1. cubic RbSbO₃ in Pn-3, #201: r2SCAN meta-GGA atomic volume 15 Å3/atom
2. Cr3Nb2WO12 in I41md: r2SCAN+U atomic volume 11 Å3/atom
3. monoclinic IrTa₂O₇ in C2/c, #15: r2SCAN+rVV10 atomic volume 11 Å3/atom
4. hexagonal TiNiSi in P-62m, #189: r2SCAN meta-GGA atomic volume 13 Å3/atom; vs lab value: TiNiSi (Pnma): volume = 13.19 Å³/atom (diffraction)
5. cubic CuAuGe in F-43m, #216: r2SCAN meta-GGA atomic volume 18 Å3/atom
6. monoclinic Li₃O in P2₁/m, #11: r2SCAN meta-GGA atomic volume 12 Å3/atom
7. LuFe2O4 in P2/m: r2SCAN+U atomic volume 12 Å3/atom; vs lab value: LuFe2O4 (R-3m): volume = 12.34 Å³/atom (diffraction)
8. tetragonal BaBiCuF₇ in P4/nmm, #129: r2SCAN meta-GGA atomic volume 14 Å3/atom
9. orthorhombic BiCo₂GaO₅ in Pca2₁, #29: r2SCAN+U+rVV10 atomic volume 13 Å3/atom
10. triclinic Y₂BiNiO₆ in P1, #1: r2SCAN+U+rVV10 atomic volume 14 Å3/atom
11. monoclinic NbGe₅ in P2₁/c, #14: r2SCAN meta-GGA atomic volume 20 Å3/atom
12. orthorhombic K₂ZnO(O₂) in Cmc2₁, #36: r2SCAN meta-GGA atomic volume 18 Å3/atom
13. monoclinic CdAl₃Sb₅ in C2, #5: r2SCAN+rVV10 atomic volume 31 Å3/atom
14. MgTi5Cr6Ge6 in Amm2: r2SCAN meta-GGA atomic volume 15 Å3/atom
15. orthorhombic SrFeSi₂O₆ in C222₁, #20: r2SCAN+U atomic volume 14 Å3/atom
16. orthorhombic Hf₂Ag₃B₃ in Cmcm, #63: r2SCAN meta-GGA atomic volume 13 Å3/atom
17. tetragonal CuCoAuSe₃ in P4/nmm, #129: r2SCAN+rVV10 atomic volume 21 Å3/atom
18. thiospinel CoRh₂S₄: r2SCAN meta-GGA atomic volume 17 Å3/atom
19. CuInO(AsO4) in P-1: r2SCAN+rVV10 atomic volume 12 Å3/atom
20. orthorhombic ZrNbAl in Amm2, #38: r2SCAN meta-GGA atomic volume 19 Å3/atom
21. orthorhombic K₄ZnTe₃ in Pmc2₁, #26, no spin: r2SCAN meta-GGA atomic volume 39 Å3/atom
22. orthorhombic WS₂ in Pnma, #62: r2SCAN meta-GGA atomic volume 19 Å3/atom; vs lab value: WS2 (R3m): volume = 17.74 Å³/atom (diffraction)
23. tetragonal La₂TiAu₄O₂ in P4/mmm, #123: r2SCAN meta-GGA atomic volume 21 Å3/atom
24. monoclinic B₂O₃ in Cc, #9: r2SCAN meta-GGA atomic volume 7 Å3/atom; vs lab value: B2O3 (P3121): volume = 9.05 Å³/atom (diffraction)